{"compound": "Pt5CoCu4Bi2", "space_group": "Cm", "method": "PBEsol", "formation energy per atom [eV/atom]": 0.02}
{"compound": "MnCoGe", "space_group": "P63/mmc", "system": "-2.25% uniaxial strain along [11-20]", "method": "LDA", "total magnetic moment per atom [Bohr magnetons per atom]": 1.02, "experimental value": "unstrained MnCoGe (P63/mmc): net moment 0.927 μB/atom"}
{"compound": "Pb₂GaLa₆", "space_group": "Amm2, No. 38", "method": "SevenNet-l3i5 (machine-learned potential)", "remark": "doubtful: it relaxed to a cell whose proportions differ from the given one's by over 8%", "atomic volume [Å³ per atom]": 33.6}
{"compound": "Pt₆Co₅Mo", "space_group": "Immm, No. 71", "system": "at 6 gigapascals", "method": "EAM (force field)", "atomic volume [Å³ per atom]": 13.0}
{"compound": "V₂CuSe₄", "space_group": "C2/m, No. 12", "method": "r2SCAN", "volumetric mass density [g/cm^3]": 6.361, "mean nearest-neighbour (NN) spacing [Å]": 2.478, "a-axis lattice constant [Å]": 13.39, "unit-cell edge length b [Å]": 3.431, "c [Å]": 6.148, "cell angle beta (conventional cell) [degrees]": 117.2}
{"compound": "PbSrBaF₆", "space_group": "Imm2, No. 44", "system": "ε_[100] = +2%, uniaxial", "method": "HSE06", "atomic volume [Å³ per atom]": 18.1}
{"compound": "Fe₂YLaCSi₂", "space_group": "Cm, No. 8", "system": "ε_[010] = +2.4%, uniaxial", "method": "r2SCAN", "computed band-gap energy [eV]": 0.00}
{"compound": "CH₇P₇O₄", "space_group": "Pc, No. 7", "method": "rVV10", "a-axis lattice constant [Å]": 3.824, "unit-cell edge length b [Å]": 8.646, "c [Å]": 17.05, "volumetric mass density [g/cm^3]": 1.785, "mean nearest-neighbour (NN) spacing [Å]": 1.503, "cell angle beta (conventional cell) [degrees]": 98.22}
{"compound": "D022 niobium trialuminide", "system": "(110) biaxial strain, ε = -2%", "method": "LDA (VWN)", "density of electronic states g(E) within roughly 0.2 eV on either side of the Fermi level [states/eV per atom]": 0.158, "average electron speed at the Fermi level [10⁵ m/s]": 2.872}
{"compound": "MoNb₂ZrGe₄", "space_group": "R3̄m, No. 166", "method": "r2SCAN", "density of electronic states g(E) within roughly 0.2 eV on either side of the Fermi level [states/eV per atom]": 0.871}
{"compound": "ordered GeS₀.₅Se₀.₅", "system": "sheet", "method": "PBEsol", "ionization potential (IP) [eV]": 4.39}
{"compound": "AlPdLa", "space_group": "P6̄m2, No. 187", "method": "rev-vdW-DF2", "atomic volume [Å³ per atom]": 23.3}
{"compound": "AgCu", "space_group": "P2₁/m, No. 11", "method": "r2SCAN", "lowest zone-centre optic mode frequency (negative when imaginary) [cm-1]": 73.38}
{"compound": "PtPdTa₆", "space_group": "Pm3̄, No. 200", "system": "ε_[111] = +1.6%, uniaxial", "method": "SevenNet-0 (machine-learned potential)", "energy difference ΔE with respect to the unstrained lattice [meV atom⁻¹]": 0.868, "longitudinal stress in uniaxial tension (+) or compression (−) [GPa]": 1.039}
{"compound": "MoTa₅", "space_group": "Cmmm, No. 65", "system": "at 4 gigapascals", "method": "LDA", "density of electronic states g(E) within roughly 0.2 eV on either side of the Fermi level [states/eV per atom]": 1.117}
{"compound": "TiSiO₄ (titanium orthosilicate)", "space_group": "Cmmm, No. 65", "method": "PBEsol", "remark": "without LO-TO splitting", "highest optical phonon frequency at Γ [cm-1]": 849}
{"compound": "Nb₁₅Ti", "space_group": "Pm3̄m, No. 221", "system": "(110) biaxial strain, ε = +1.6%", "method": "r2SCAN+D3(BJ)-ATM", "atomic volume [Å³ per atom]": 17.9}
{"compound": "Lu2Nb2SiO9", "space_group": "C2/m", "method": "SevenNet-0 (machine-learned potential)", "atomic volume [Å³ per atom]": 12.4}
{"compound": "AlAu₂Ca", "space_group": "P6₃/mmc, No. 194", "method": "PBEsol+D3(BJ)", "density of electronic states g(E) within roughly 0.2 eV on either side of the Fermi level [states/eV per atom]": 0.360}
{"compound": "VZrPt2S8", "space_group": "P3m1", "method": "MVS", "density of electronic states g(E) within roughly 0.4 eV on either side of the Fermi level [states/eV per atom]": 0.262, "degree of spin polarisation around EF [%]": 72.69, "maximum site-projected spin moment [μ_B]": 1.279}
{"compound": "B2 CoFe", "space_group": "Pm-3m", "method": "optB86b-vdW", "total magnetic moment per atom [Bohr magnetons per atom]": 2.21, "experimental value": "saturation moment per atom 2.5 μB (ordered CsCl type, 298 K, atomically ordered, approximate value)"}
{"compound": "C₇H₁₀O₅", "space_group": "P1, No. 1", "system": "at 4 gigapascals", "method": "HSE06+BSE", "binding energy of the lowest zero-momentum exciton [eV]": 3.266, "lowest bright exciton energy [eV]": 5.069, "index of refraction n at a wavelength of 589 nm accounting for electron-hole attraction": 1.751}
{"compound": "Zr2IrCo", "space_group": "R-3m", "system": "+0.75% shear strain between [110] and [001]", "method": "BEEF-vdW", "density of electronic states g(E) within roughly 0.4 eV on either side of the Fermi level [states/eV per atom]": 0.717, "maximum site-projected spin moment [μ_B]": 1.210}
{"compound": "Pd4Ag2ZnGa", "space_group": "P4/mmm", "method": "PBEsol", "bulk modulus B [GPa]": 160}
{"compound": "Sc4PSeS2", "space_group": "Imma", "system": "Imma order with 46% unlike pairs", "method": "PBEsol", "density of electronic states g(E) within roughly 0.4 eV on either side of the Fermi level [states/eV per atom]": 0.430, "energy per atom referenced to the P2/m atomic arrangement [meV atom⁻¹]": -0.722}
{"compound": "Au₂V", "space_group": "P6/mmm, No. 191", "system": "constrained to the NbAu₂ lattice", "method": "r2SCAN", "remark": "doubtful", "bulk modulus B [GPa]": 112}
{"compound": "HfPbNa₂Se₄", "space_group": "P2/m, No. 10", "method": "HSE06", "computed band-gap energy [eV]": 1.01}
{"compound": "NiPt₈", "space_group": "I4/mmm, No. 139", "method": "EAM (force field)", "remark": "without LO-TO splitting", "highest optical phonon frequency at Γ [cm-1]": 187}
{"compound": "Fe₃Pb₄O₈Br", "space_group": "P4/mmm, No. 123", "system": "at 3 gigapascals", "method": "PBEsol+DMFT", "largest screened d-shell local moment in the paramagnetic phase [μ_B]": 4.672, "maximum short-time (τ = 0) d-shell moment [μ_B]": 4.702}
{"compound": "Au₅Mn", "space_group": "Pmmn, No. 59", "system": "ferromagnetically ordered", "method": "PBEsol", "reflectivity R(λ = 589 nm) [%]": 54.77, "refractive index at 589 nm": 2.958, "extinction coefficient k at 589 nm": 3.240, "extinction coefficient k at 193 nm": 1.491}
{"compound": "La₂MgSiSe₆", "space_group": "R3̄, No. 148", "method": "r2SCAN", "hole effective mass mh* harmonically averaged over directions [mₑ]": 0.456, "elastic stiffness coefficient c11 [GPa]": 90.49, "elastic stiffness coefficient c13 [GPa]": 20.90, "elastic stiffness coefficient c33 [GPa]": 50.07, "elastic stiffness coefficient c44 [GPa]": 2.74}
{"compound": "CaLaZn", "space_group": "I4mm", "method": "PBEsol", "bulk modulus B [GPa]": 32}